DFT results

Crystal	Space group	Case	Theory	Remark	Result	observed
C<sub>6</sub>H<sub>14</sub>N<sub>4</sub>O<sub>4</sub>S<sub>2</sub>	P-1, no. 2	at 2 GPa	HSE06+D3	-	calculated band gap 3.62 eV	-
ScInAl<sub>2</sub>O<sub>6</sub> (scandium indium aluminum oxide)	Cm, no. 8	-	DFT (PBEsol)	-	ΔE<sub>f</sub> -2.75 eV per atom	-
carbon dioxide	Pbcn, no. 60	at 4.5 GPa	r2SCAN+D3(BJ)	doubtful	hole conductivity effective mass (directional harmonic mean) 2.171 m0	-
ordered Cd<sub>0.6</sub>Hg<sub>0.4</sub>S	Imm2, no. 44	+0.75% biaxial strain in the (001) plane	r2SCAN meta-GGA	-	electron band mass 0.09 m0	-
BaCaMnO4	I4mm	+1.5% uniaxial strain along [001], other dimensions held	r2SCAN meta-GGA	-	magnetic moment per atom 0.00 μB/atom	-
BaSF	C2/m, no. 12	-	DFT-LDA	doubtful	hole conductivity effective mass (directional harmonic mean) 2.087 m0	-
IrCo<sub>2</sub>PdSi<sub>4</sub> (iridium cobalt palladium silicide)	Pmmm, no. 47	-	r2SCAN meta-GGA	-	electronic density of states near the Fermi level (within about 0.2 eV) 0.484 states/eV per atom	-
Co4Cu	R-3m	-	r2SCAN meta-GGA	-	magnetic moment per atom 1.44 μB/atom	-
BaCaTi<sub>2</sub>O<sub>6</sub> (barium calcium titanium oxide)	Pmm2, no. 25	-2.4% biaxial strain in the (100) plane	HSE06 hybrid DFT	-	calculated minimum direct band gap 3.566 eV	-
intermetallic YFe<sub>2</sub>Sn<sub>2</sub>	I4/mmm, no. 139	-	v2-sregTM	-	electronic density of states near the Fermi level (within about 0.2 eV) 0.475 states/eV per atom; spin polarisation in the vicinity of the Fermi level -16.67 %; highest spin moment of any atom 2.680 Bohr magnetons	-
Cd<sub>4</sub>GeSiO<sub>8</sub>	P2/m, no. 10	+0.8% biaxial strain in the (010) plane	rev-vdW-DF2	-	electron band mass 0.14 m0	-
NiVO<sub>4</sub> (nickel vanadium oxide)	C2/m, no. 12	-	DFT (PBEsol)	doubtful	shear modulus (VRH average) 60.63 GPa; polycrystalline Young's modulus (Hill) 162.4 GPa; VRH Poisson's ratio 0.339; polycrystalline longitudinal elastic wave velocity v<sub>l</sub> 7.448 km/s; transverse sound velocity v<sub>t</sub> of the polycrystalline aggregate 3.674 km/s; Θ<sub>D</sub> (elastic) 557.3 K	-
intermetallic AlCu<sub>5</sub>	P2/m, no. 10	on the lattice of NiCu5	DFT (PBEsol)	-	average nearest-neighbor distance 2.488 angstrom; mean bond length between the Al site and its 12 nearest neighbours 2.511 angstrom	-
L21 TiFe<sub>2</sub>Ga	-	+1.5% biaxial strain in the (001) plane	MS1	-	average Fermi velocity 2.246 10⁵ m/s; spin polarisation in the vicinity of the Fermi level -75.73 %; highest spin moment of any atom 0.707 Bohr magnetons	-
Ge<sub>4</sub>Sn<sub>2</sub>Te<sub>3</sub>Se<sub>3</sub>	C2/m, no. 12	-	BEEF-vdW	-	hole conductivity effective mass (directional harmonic mean) 0.087 m0	-
ordered MgS<sub>0.5</sub>Te<sub>0.5</sub>	Fdd2, no. 43	-	HSE06 hybrid DFT	-	calculated band gap 3.35 eV	-
HfPt3Si4	Pm	-	PET-OMat-S (machine-learned potential)	-	lowest optical phonon frequency at Γ (imaginary shown as negative) 65.58 cm⁻¹	-
Lu<sub>2</sub>Ge<sub>2</sub>O<sub>5</sub>	P-3m1, no. 164	on the lattice of Sc2Ge2O5	DFT-LDA	-	calculated band gap 0.81 eV	-
intermetallic BaCaPb	Pnma, no. 62	-0.5% biaxial strain in the (100) plane	SevenNet-l3i5+D3(BJ) (machine-learned potential)	-	E<sub>strain</sub> 0.239 meV atom⁻¹; average in-plane stress (tensile positive) -0.207 GPa	-
C<sub>5</sub>H<sub>13</sub>N<sub>3</sub>O<sub>3</sub>	P-1, no. 2	-2% biaxial strain in the (001) plane	PET-OMat-S+D3(BJ) (machine-learned potential)	-	volume per atom 8.7 Å3/atom	unstrained C5H13N3O3 (P-1): volume = 9.02 Å³/atom (120 K, diffraction)
intermetallic Au<sub>6</sub>InSn	Cmmm, no. 65	+0.75% shear strain between [100] and [010]	AM05	-	electronic density of states near the Fermi level (within about 0.2 eV) 0.371 states/eV per atom	-
Cr<sub>3</sub>Hf<sub>2</sub>Ta<sub>3</sub>C<sub>8</sub> (chromium hafnium tantalum carbide)	P2/m, no. 10	-	PET-OMat-S (machine-learned potential)	without LO-TO splitting	highest-frequency Γ mode without LO–TO splitting 707 cm⁻¹	-
H<sub>8</sub>As<sub>2</sub>ClF	F-43m, no. 216	-	DSH	-	calculated band gap 7.58 eV	-
InGaAl5Sb7	R3m	-	r2SCAN meta-GGA	-	hole conductivity effective mass (directional harmonic mean) 0.214 m0; shear modulus (VRH average) 30.99 GPa; polycrystalline Young's modulus (Hill) 77.90 GPa; C11 99.84 GPa; C12 32.77 GPa	-